Simulation summary

bcc Li, -1.6% isotropic strain within the (001) plane by r2SCAN => density of states within about 0.2 eV of the Fermi level 0.441 states/eV per atom, mean Fermi velocity 9.263 10⁵ m/s, Drude plasma energy (mean over directions) 6.951 eV, Drude plasma energy (in the basal plane) 6.965 eV, Drude plasma energy (along c) 6.924 eV, resistivity times mean free path, ρλ (mean over directions) 9.681 10⁻¹⁶ Ω m²; vs observed: unstrained Li (Im-3m): plasma energy 6.4 eV (by fitting optical data), plasma energy 6.4 eV (Drude fit to optical data)
B2 NiGa by WC => density of states within about 0.2 eV of the Fermi level 0.427 states/eV per atom, mean Fermi velocity 7.314 10⁵ m/s, Drude plasma energy (mean over directions) 7.299 eV, resistivity times mean free path, ρλ (mean over directions) 6.995 10⁻¹⁶ Ω m²
In (space group I4/mmm), +1% biaxial strain in the (110) plane by PBE => density of states within about 0.2 eV of the Fermi level 0.433 states/eV per atom, mean Fermi velocity 15.36 10⁵ m/s, Drude plasma energy (mean over directions) 10.65 eV, resistivity times mean free path, ρλ (mean over directions) 7.057 10⁻¹⁶ Ω m², mean in-plane stress, positive in tension 0.502 GPa; vs observed: unstrained In (I4/mmm): plasma energy 10.9 eV (unrestricted Drude plus two-Lorentz fit)
L10 PtZn (space group P4/mmm), at 7.5 GPa by PBEsol => density of states within about 0.2 eV of the Fermi level 0.209 states/eV per atom, mean Fermi velocity 11.63 10⁵ m/s, shear modulus (Hill average) 84.81 GPa, Young's modulus (Hill average) 227.9 GPa, elastic constant C11 390.6 GPa, elastic constant C12 140.8 GPa
WC-type NbN, P = 3 GPa by PBEsol => density of states within about 0.2 eV of the Fermi level 0.119 states/eV per atom, Drude plasma energy (mean over directions) 1.692 eV, Drude plasma energy (in the basal plane) 1.806 eV, resistivity times mean free path, ρλ (mean over directions) 55.39 10⁻¹⁶ Ω m², resistivity times mean free path, ρλ (in the basal plane) 49.59 10⁻¹⁶ Ω m², resistivity times mean free path, ρλ (along c) 72.30 10⁻¹⁶ Ω m²; vs observed: NbN (Fm-3m): plasma energy 7.17 eV (film, 295 K, Drude-Lorentz fit to published optical spectra), plasma energy 9.15 eV (film, Drude-Lorentz fit to a published dielectric function)
B1 ScSb by PBEsol => density of states within about 0.2 eV of the Fermi level 0.187 states/eV per atom, mean Fermi velocity 6.856 10⁵ m/s, shear modulus (Hill average) 37.44 GPa, Young's modulus (Hill average) 95.73 GPa, elastic constant C11 169.2 GPa, elastic constant C12 23.39 GPa
hexagonal Pd2AgSn (space group P-6m2, No. 187), lattice parameters set to Au2AgSn values by r²SCAN+rVV10+SOC => density of states within about 0.2 eV of the Fermi level 0.343 states/eV per atom, mean Fermi velocity 6.998 10⁵ m/s
epsilon-TiH2 (space group I4/mmm) by rSCAN => density of states within about 0.2 eV of the Fermi level 0.333 states/eV per atom, mean Fermi velocity 2.748 10⁵ m/s
hcp Zn by r2SCAN => density of states within about 0.2 eV of the Fermi level 0.166 states/eV per atom, Drude plasma energy (mean over directions) 9.312 eV, Drude plasma energy (in the basal plane) 8.557 eV, Drude plasma energy (along c) 10.66 eV, resistivity times mean free path, ρλ (mean over directions) 9.330 10⁻¹⁶ Ω m², resistivity times mean free path, ρλ (in the basal plane) 10.63 10⁻¹⁶ Ω m²; vs observed: plasma energy 10 eV, plasma energy 10.01 eV
Au5Sn (space group R32) by PBEsol => density of states within about 0.2 eV of the Fermi level 0.275 states/eV per atom, Drude plasma energy (mean over directions) 6.338 eV, Drude plasma energy (in the basal plane) 6.607 eV, Drude plasma energy (along c) 5.763 eV, resistivity times mean free path, ρλ (mean over directions) 12.16 10⁻¹⁶ Ω m², resistivity times mean free path, ρλ (in the basal plane) 11.00 10⁻¹⁶ Ω m²
cubic Pb3NBi (space group Pm-3m, No. 221) by PBEsol (remark: doubtful) => density of states within about 0.2 eV of the Fermi level 0.476 states/eV per atom
LiCd (space group Fd-3m), on the lattice of LiAl by r2SCAN => density of states within about 0.2 eV of the Fermi level 0.279 states/eV per atom, mean Fermi velocity 11.68 10⁵ m/s, Drude plasma energy (mean over directions) 8.105 eV, resistivity times mean free path, ρλ (mean over directions) 9.118 10⁻¹⁶ Ω m²
cubic Ni2AgIn (space group Fm-3m, No. 225) by r2SCAN => density of states within about 0.2 eV of the Fermi level 0.581 states/eV per atom, mean Fermi velocity 5.510 10⁵ m/s
tetragonal Zr3NbN4 (space group P4/mmm, No. 123) by r2SCAN => density of states within about 0.2 eV of the Fermi level 0.351 states/eV per atom
AlB2-type YB2, -3.6% isotropic strain within the (0001) plane by LDA (VWN) => density of states within about 0.2 eV of the Fermi level 0.395 states/eV per atom, mean Fermi velocity 5.612 10⁵ m/s
half-Heusler MgAgSb, P = 6 GPa by LDA => density of states within about 0.2 eV of the Fermi level 0.141 states/eV per atom
tetragonal ZrTa2C3 (space group I4/mmm, No. 139) by PBEsol => density of states within about 0.2 eV of the Fermi level 0.296 states/eV per atom, Drude plasma energy (mean over directions) 6.692 eV, Drude plasma energy (in the basal plane) 6.604 eV, Drude plasma energy (along c) 6.867 eV, resistivity times mean free path, ρλ (mean over directions) 9.153 10⁻¹⁶ Ω m², resistivity times mean free path, ρλ (in the basal plane) 9.343 10⁻¹⁶ Ω m²
WC-type MoP by PBEsol => density of states within about 0.2 eV of the Fermi level 0.384 states/eV per atom, mean Fermi velocity 6.312 10⁵ m/s, shear modulus (Hill average) 145.6 GPa, Young's modulus (Hill average) 362.9 GPa, elastic constant C11 365.8 GPa, elastic constant C12 131.2 GPa
delta′-Ti2N by PBE => density of states within about 0.2 eV of the Fermi level 0.422 states/eV per atom
trigonal Nb4Si2CN (space group P-3m1, No. 164) by PBE => density of states within about 0.2 eV of the Fermi level 0.412 states/eV per atom
cubic ordered Sn0.5Ge0.5 (space group F-43m, No. 216), -1.5% isotropic strain within the (001) plane by LDA => density of states within about 0.2 eV of the Fermi level 0.055 states/eV per atom
L11 PtCu (space group R-3m, No. 166) by r2SCAN => density of states within about 0.2 eV of the Fermi level 0.389 states/eV per atom, mean Fermi velocity 7.971 10⁵ m/s, Drude plasma energy (mean over directions) 7.219 eV, Drude plasma energy (in the basal plane) 8.090 eV, Drude plasma energy (along c) 5.043 eV, resistivity times mean free path, ρλ (mean over directions) 8.100 10⁻¹⁶ Ω m²
HfZrC2 (space group P4/mmm), on the lattice of HfTaC2 by PBEsol => density of states within about 0.2 eV of the Fermi level 0.136 states/eV per atom, Drude plasma energy (mean over directions) 3.384 eV, Drude plasma energy (in the basal plane) 3.408 eV, Drude plasma energy (along c) 3.336 eV, resistivity times mean free path, ρλ (mean over directions) 28.50 10⁻¹⁶ Ω m², resistivity times mean free path, ρλ (in the basal plane) 28.33 10⁻¹⁶ Ω m²
face-centered cubic Ir by PBE => density of states within about 0.2 eV of the Fermi level 0.926 states/eV per atom, mean Fermi velocity 7.826 10⁵ m/s, shear modulus (Hill average) 230.9 GPa, Young's modulus (Hill average) 571.2 GPa, elastic constant C11 608.6 GPa, elastic constant C12 237.8 GPa; vs observed: shear modulus 209 GPa (polycrystal, 298 K), Young's modulus 527 GPa (fcc, 293 K, dynamic), C11 590 GPa (fcc), C12 242 GPa (single crystal, 300 K)
α-Ti (space group P63/mmc), +1.6% biaxial strain in the (0001) plane by WC => density of states within about 0.2 eV of the Fermi level 1.071 states/eV per atom, mean Fermi velocity 2.736 10⁵ m/s, energy relative to the unstrained cell 5.539 meV/atom, mean in-plane stress, positive in tension 3.337 GPa
tetragonal LaRuC (space group P4/nmm, No. 129) by r2SCAN => density of states within about 0.2 eV of the Fermi level 0.854 states/eV per atom, shear modulus (Hill average) 30.63 GPa, Young's modulus (Hill average) 79.33 GPa, elastic constant C11 141.5 GPa, elastic constant C12 60.82 GPa, elastic constant C13 37.57 GPa
ScAuGe (space group P63mc), +0.5% biaxial strain in the (0001) plane by LDA (remark: doubtful) => density of states within about 0.2 eV of the Fermi level 0.189 states/eV per atom
hexagonal MgB2, P = 5 GPa by PBEsol => density of states within about 0.2 eV of the Fermi level 0.228 states/eV per atom, mean Fermi velocity 8.515 10⁵ m/s, Drude plasma energy (mean over directions) 7.251 eV, Drude plasma energy (in the basal plane) 7.373 eV, Drude plasma energy (along c) 7.000 eV, resistivity times mean free path, ρλ (mean over directions) 8.720 10⁻¹⁶ Ω m²; vs observed: MgB2 (P6/mmm): plasma energy 6.3 eV (roughly, along c, from the spectral weight below 1.7 eV, at room temperature, by ellipsometry and reflectivity, on a single crystal); MgB2 (P6/mmm) at ambient pressure: plasma energy 6.3 eV (in the basal plane, 295 K, ellipsometry and reflectivity)
orthorhombic ordered W0.5Mo0.5Si2 (space group Cmmm, No. 65) by PBEsol => density of states within about 0.2 eV of the Fermi level 0.084 states/eV per atom, shear modulus (Hill average) 195.6 GPa, Young's modulus (Hill average) 455.5 GPa, Drude plasma energy (mean over directions) 2.604 eV, resistivity times mean free path, ρλ (mean over directions) 48.88 10⁻¹⁶ Ω m², Poisson's ratio (Hill average) 0.165
cubic Laves phase YRh2 by WC => density of states within about 0.2 eV of the Fermi level 0.554 states/eV per atom
TiP-type ZrAs by WC => density of states within about 0.2 eV of the Fermi level 0.305 states/eV per atom
cubic AuIn2 (space group Fm-3m, No. 225) by PBE => density of states within about 0.2 eV of the Fermi level 0.342 states/eV per atom, mean Fermi velocity 11.61 10⁵ m/s